DFT results

compound & symmetry & case & method & remark & result & observed \\
\hline
Sb2S2Te & - & sheet, parallel bilayer, S-on-Sb stacking & DFT (PBEsol) & - & VBM depth below vacuum 5.7 eV & - \\
MnP-type rhodium germanide & - & - & hybrid DFT (HSE06) & - & computed E_g 0.0 eV & band gap = 0 eV (a metal, no gap) \\
TiNbC & P-3m1 & SL with (m, n) = (4, 4) & MS-B86bl & doubtful: it includes the strain energy of another functional's geometry & heat of formation -0.6 eV atom⁻¹ & - \\
AgAuZnGeTe4 & I-4 & SL with (m, n) = (1, 1) & optPBE-vdW & - & cell volume per atom 32 Å^3/atom & - \\
Ti2GaZn3 & R-3m & - & DFT (PBEsol) & - & magnetic moment per atom 0.0 Bohr magnetons per atom & - \\
Ti2ZnN & P63/mmc & - & SOGGA & - & heat of formation -1.2 eV atom⁻¹ & - \\
MnPtSe2S2 & Cm & SL with (m, n) = (1, 1) & DFT (LDA) & doubtful: it relaxed to a cell whose proportions differ from the given one's by over 8% & 589 nm reflectivity 52.02 %; refractive index at a wavelength of 589 nm 3.586; imaginary refractive index (589 nm) 2.977; refractive index at a wavelength of 193 nm 1.436; imaginary refractive index (193 nm) 1.507 & - \\
NbMo2Ru3 & P-6m2 & - & DFT (LDA) & doubtful: it includes the strain energy of another functional's geometry & heat of formation 0.1 eV atom⁻¹ & - \\